Calculated properties

Boltzmann equation in r²SCAN, with Li's mass set to 40 run on LiN3Si2 (No. 36), temperature: 300, mass of: Li, mass: 40.0 finished: Tr(κ_ph)/3 at T = 300 K from the phonon Boltzmann equation at the r2SCAN level, with one atomic species assigned a different mass = 23.54 W/m-K, lattice thermal conductivity along the most conductive direction at 300 K (BTE, r2SCAN, atomic mass of one element changed) = 26.10 W/m-K, κ_lat along the lowest-conductivity axis (T = 300 K, BTE, r²SCAN, mass of one atomic species changed) = 20.70 W/m-K, r2SCAN-BTE phonon thermal conductivity anisotropy factor (highest/lowest direction) at 300 K after changing the atomic mass of one element = 1.26, direction-averaged κ_L at 300 K without isotope scattering (r2SCAN phonon BTE, modified atomic mass for one element) = 24.09 W/m-K, mean phonon Γ/ω at 300 K (r2SCAN BTE, atomic mass of one species altered) = 1.00 %
DFT-PBEsol run on rock salt BiSc finished: K_0 = 65 GPa
a fit to the RPA's screening (on r²SCAN's bands) run on ZnAlON (Pmn21) finished: inverse range of the dielectric screening = 1.41 Å⁻¹
DFT-r2SCAN run on Ti2SiN (P63/mmc) finished: formation energy from the elements = -1.31 eV atom⁻¹
DFT-HSE06 run on AlCuSeTe (No. 9) finished: computed E_g^dir = 2.17 eV
Boltzmann equation in r²SCAN+U run on CrO7RbV2 (No. 14), temperature: 300 finished: mean phonon Γ/ω at 300 K (r2SCAN+U BTE) = 2.86 %, κ_C/(κ_P + κ_C) at T = 300 K (r2SCAN+U phonon BTE) = 34.76 %
DFT-HSE06 run on PbFCl-type FLaS finished: computed E_g^dir = 2.39 eV, computed E_g^SOC = 2.32 eV [measured: band gap 2.71 eV (powder, diffuse reflectance), optical gap 2.8 eV (at an unstated temperature)]
DFT-HSE06 run on AgCd2GaTe4 (No. 8) finished: HSE06 Fermi surface complexity factor for electrons = 0.8, smallest principal electron effective mass (HSE06) = 0.09 m_e, HSE06 conduction-band effective mass in the heavy-mass direction = 0.17 m_e, minimum vertical separation between the two lowest conduction bands near the CBM (HSE06) = 1.28 eV, assured n-type complexity factor calculated with the HSE06 hybrid functional = 0.8, assured DOS mass m_d* for electrons from HSE06 = 0.09 m_e
Boltzmann equation in r²SCAN run on double perovskite Ca3O6Te finished: fraction of the phonon thermal conductivity carried by interband tunneling at 300 K (r2SCAN BTE) = 16.21 %, lattice thermal conductivity anisotropy ratio κ_max/κ_min at 300 K (BTE, r2SCAN) = 1.13, r2SCAN BTE phonon thermal conductivity κ_ph in the direction of poorest heat conduction at 300 K = 3.03 W/m-K, average frequency-normalised phonon broadening at 300 K at the r2SCAN level = 2.8 %, average lattice thermal conductivity at 300 K from the Boltzmann transport equation with r2SCAN = 3.29 W/m-K
r²SCAN+DMFT at 600 K with a fixed double counting, paramagnetic, from the conductivity under 0.5 eV run on B2MnW2 (No. 127) finished: DMFT plasma energy from the partial conductivity sum rule with a cutoff of 0.5 eV = 4.79 eV
r²SCANh run on BaCdO2 (No. 62) finished: static relative permittivity = 17.0
DFT-r2SCAN run on La4N5Zr (No. 79) finished: G = 70 GPa, tensile modulus = 177 GPa
DFT-r2SCAN run on lacunar spinel AlMo4S8 (No. 216) finished: attenuation length at a wavelength of 30.4 nm from time-dependent DFT = 25.8 nm, attenuation length at a wavelength of 58.4 nm from time-dependent DFT = 8.7 nm, 30.4 nm reflectivity calculated with time-dependent DFT = 0.23 %, 58.4 nm reflectivity calculated with time-dependent DFT = 27.4 %, ratio of the absorption depth at 30.4 nm to that at 58.4 nm = 3.0
r²SCAN+DMFT at 600 K run on orthorhombic perovskite CaO3V, double counting: following, kelvin: 600 finished: magnetic-ion character at the poorer band edge in DMFT, set to 0 if gapless or if a wide band determines the gap = 0.00 %
DFT-r2SCAN run on cuprite Cu2O finished: density = 6.21 g/cm³, energy relative to competing phases = 27 meV/atom, cohesive energy = 4.03 eV atom⁻¹ [measured: density 6.15 g/cm³ (cuprite), cohesive energy 3.7721 eV per atom (0 K)]
DFT-HSE06 run on In4Se3 (No. 58) finished: computed E_g^dir = 0.61 eV, computed E_g^SOC = 0.59 eV [measured: band gap 0.65 eV]